Simulation summary

* Ta2O5 (space group #65), -1% (100) biaxial strain: DFT-PBEsol elastic strain energy 4.501 meV per atom, mean biaxial stress (tension positive) -5.123 GPa
* Zn5Se4Te (space group I-4m2): DFT-r2SCAN (remark: doubtful: it includes the strain energy of another functional's geometry) E_f -0.77 eV per atom
* Ru2CaSrO6 (space group #121), uniaxial strain ∥ [110]: +1.5%: PET-OMat-S (machine-learned potential) elastic strain energy 1.587 meV per atom, σ_uniaxial (tensile > 0) 2.806 GPa
* NiCdCl4 (space group #12): DFT (LDA) directionally averaged hole effective mass (harmonic mean) 1.235 mₑ, G_H 16.68 GPa, Hill-averaged Young's modulus 43.32 GPa, maximum site-projected spin moment 1.375 μB, ν (Hill average) 0.299
* rock-salt SrO, pressurized to 2 GPa: GW (G0W0@PBE) calculated E_g (direct) 5.042 eV [experiment: SrO (NaCl structure, Fm-3m) at ambient pressure: smallest direct gap 5.79 eV (2 K, at X)]
* CdSn3O4, sheet: DFT (LDA) (remark: doubtful) directionally averaged hole effective mass (harmonic mean) 3.394 mₑ
* InBN2 (space group R3m), at 4 GPa: DFT-PBE relative volume change -2.416 %
* AlGaAsSb (space group #160), +1% (10-10) biaxial strain: HSE06@PBE calculated E_g (direct) 0.897 eV
* SiCO4 (space group #4): DFT-PBEsol electron effective mass 0.59 mₑ
* PdCo3 (space group #12), in the ferromagnetic phase: DFT-PBE magnetic moment 1.40 μB per atom
* Sn6AgCoAu4 (space group #156): PET-OMat-S (machine-learned potential) G_H 19.94 GPa, Hill-averaged Young's modulus 54.56 GPa, C11 86.44 GPa, C12 60.73 GPa, C13 52.03 GPa, C33 122.7 GPa
* Ga3N2P (space group P3m1), -1% biaxial strain in the (0001) plane: DFT-PBEsol lattice constant a 3.352 Å, c-axis length 16.95 Å, crystallographic density D_x 5.397 g/cm³, mean nearest-neighbour distance 2.027 Å, shortest N nearest-neighbour distance 1.943 Å, longest center-to-vertex distance in the N coordination polyhedron 2.021 Å
* VRh2Sn (space group I4/mmm), +1% biaxial strain in the (001) plane, other dimensions held: DFT-PBEsol N(E) within ~0.2 eV of E_F 0.853 states/eV per atom, average electron speed at the Fermi level 2.210 10⁵ m/s, spin polarization near E_F 68.47 %, maximum site-projected spin moment 1.093 μB, elastic strain energy 4.036 meV per atom, mean biaxial stress (tension positive) 4.371 GPa
* HgAgS (space group #63): PET-OMAD-S (machine-learned potential) (remark: doubtful: it relaxed to a cell whose proportions differ from the given one's by over 8%) highest Γ-point phonon frequency of the simulation cell 331.1 cm⁻¹
* rhombohedral perovskite NbKO3, uniaxial strain ∥ [11-20]: +2%: GW (G0W0@LDA) calculated bandgap energy 3.51 eV
* AlAgMn6C2 (space group #123): PET-OMat-S (machine-learned potential) C44 65.27 GPa
* WNbZr2C4 (space group #12), uniaxial strain ∥ [100]: +1.2%: DFT-PBEsol N(E) within ~0.2 eV of E_F 0.316 states/eV per atom, elastic strain energy 2.180 meV per atom, σ_uniaxial (tensile > 0) 5.256 GPa
* RuS2 (space group Pa-3), on the lattice of FeS2: PET-OMat-S (machine-learned potential) lowest q = 0 optical phonon frequency ν_opt (minus sign if imaginary) 182.9 cm⁻¹
* Pb3V10Si3 (space group #189): DFT-PBEsol E_f 0.05 eV per atom
* ZnCa4O5 (space group #139): DFT-PBE (remark: without LO-TO splitting) highest optical phonon frequency at Γ 599 cm⁻¹
* Fe2Sr3O5Br2 (space group #139), +1% (001) biaxial strain: PBE+D3(BJ) (remark: not the ground state) cell volume per atom 16.5 Å^3/atom [experiment: unstrained Fe2Sr3O5Br2 (I4/mmm): volume 16.56 Å³/atom (diffraction)]
* Ni6PtIrSi8 (space group #6): DFT-PBEsol N(E) within ~0.4 eV of E_F 0.279 states/eV per atom
* Al3Ga4InN8 (space group #8): DFT-PBE lattice constant a 11.87 Å, b-axis lattice constant 3.222 Å, c-axis length 11.20 Å, crystallographic density D_x 5.151 g/cm³, mean nearest-neighbour distance 1.942 Å, cell angle beta (conventional cell) 117.9 °
* BiS2 (space group #12), -2% (001) biaxial strain: PBE+D3(BJ) elastic strain energy 7.552 meV per atom, mean biaxial stress (tension positive) -2.579 GPa
* PtTe (space group #166), uniaxial strain ∥ [1-100]: +2%: PBE+D3(BJ) N(E) within ~0.2 eV of E_F 0.481 states/eV per atom, average electron speed at the Fermi level 8.182 10⁵ m/s, elastic strain energy 2.234 meV per atom, σ_uniaxial (tensile > 0) 1.661 GPa
* MnZnSSe (space group #160): DFT-r2SCAN maximum site-projected spin moment 4.269 μB
* VHfS4, two-dimensional structure, uniaxially strained in-plane by -1.6%, normal to a shortest lattice vector: DFT-HSE06 magnetic moment 0.17 μB per atom
* AlGa3Y2N6 (space group #156), in the Sc2Ga3AlN6 lattice: PBE0 calculated E_g (direct) 3.005 eV
* WMoS4, sheet, on the lattice of WMoSe4: PET-OMat-S+D3(BJ) (machine-learned potential) lowest q = 0 optical phonon frequency ν_opt (minus sign if imaginary) 137.3 cm⁻¹
* CdAl4 (space group R-3m), +1% uniaxial strain along [11-20]: DFT-PBE (remark: doubtful) N(E) within ~0.2 eV of E_F 0.422 states/eV per atom
* Co3Si2 (space group #187), in the Ru3Si2 lattice: LAK magnetic moment 0.95 μB per atom
* Mo2SSe3 (space group #164), (0001) biaxial strain, ε_∥ = +1.6%, ε_⊥ = 0: HSE06@PBE calculated E_g (direct) 1.721 eV